DFT results

## Ni3Cr2Ti(PO4)6 [R3]
HSE06 results
largest unsigned sphere-projected magnetic moment among chromium sites: 2.52 μB
largest unsigned sphere-projected magnetic moment among nickel sites: 1.86 μB
largest unsigned sphere-projected magnetic moment among oxygen sites: 0.20 μB

## Sn4BiTe3 [#139], Sn-119 Mossbauer data
r2SCAN+rVV10 results
mean isomer shift δ with respect to CaSnO3 or SnO2: 3.21 mm/s

## AuSbP2F12 [#14]
r2SCAN+rVV10 results
V/N: 15.2 Å³/atom

## CrTaO4 [I41md]
HSE06 results
theoretical minimum vertical gap between the valence and conduction bands: 4.06 eV
theoretical electronic band gap Eg with SOC included: 4.02 eV
observed: CrTaO4 (alloy, P42/mnm): band gap = 2.82 eV (UV-vis diffuse reflectance)

## MnAg2SrBr8 [#10]
HSE06 results
largest unsigned sphere-projected magnetic moment among manganese sites: 4.29 μB
largest unsigned sphere-projected magnetic moment among silver sites: 0.21 μB
largest unsigned sphere-projected magnetic moment among bromine sites: 0.19 μB

## LaCu2Zn5 [Immm]
r2SCAN results
product of resistivity and electron mean free path along the least favourable axis: 16.9 ×10⁻¹⁶ Ω m²

## C30H36B2O4 [P-1]
r2SCAN+rVV10 results
average Bader volume of C: 9.7 Å³
average Bader volume of H: 6.9 Å³
average Bader volume of B: 2.2 Å³
average Bader volume of O: 15.0 Å³

## SnPd8Sb2 [#8]
r2SCAN results
palladium 4d density of states at the Fermi energy per eV per palladium atom: 0.26
tin 5s density of states at the Fermi energy per eV per tin atom: 0.069
tin 5p density of states at the Fermi energy per eV per tin atom: 0.41
antimony 5s density of states at the Fermi energy per eV per antimony atom: 0.062
antimony 5p density of states at the Fermi energy per eV per antimony atom: 0.44